DFT results

Compound & Symmetry & expt. & Method & Remark & Result \\
\hline
Cu2Mn3O8 & C2/m & - & r²SCAN+U & - & magnetic polarization J 0.62 T \\
MnBeSi & P2$_1$/m & - & r2SCAN & - & magnetic polarization J 0.00 T; magnitude of the spin polarisation of the Fermi-level density of states 0.0 % \\
VFeB & Cmcm & - & r2SCAN & - & magnetic polarization J 0.79 T; magnitude of the spin polarisation of the Fermi-level density of states 15 %; energy by which FM order is favored over the best competing order 27 meV per magnetic atom \\
Rb$_3$CrS$_4$ & P$\bar{4}$2$_1$c & - & r2SCAN & - & magnetic polarization J 0.00 T \\
K$_2$WTcO$_6$ & Fm$\bar{3}$m & - & r²SCAN+U & - & magnetic polarization J 0.00 T \\
MnPdAs & P$\bar{6}$2m & - & r2SCAN & the magnetic order is undecided & magnetic polarization J 0.98 T; magnitude of the spin polarisation of the Fermi-level density of states 75 %; energy by which FM order is favored over the best competing order 4 meV per magnetic atom \\
rubidium hexafluorocobaltate(III) & C2/m & - & r²SCAN+U & the magnetic order is undecided & magnetic polarization J 0.00 T; energy by which FM order is favored over the best competing order 0.0 meV per magnetic atom \\
Sr$_3$Co$_2$O$_6$ & C2/m & Sr3Co2O6 (R-3c): saturation moment per atom 0.4091 μB (powder, in a saturating field, SQUID magnetometry) & r²SCAN+U & - & magnetic polarization J 0.00 T \\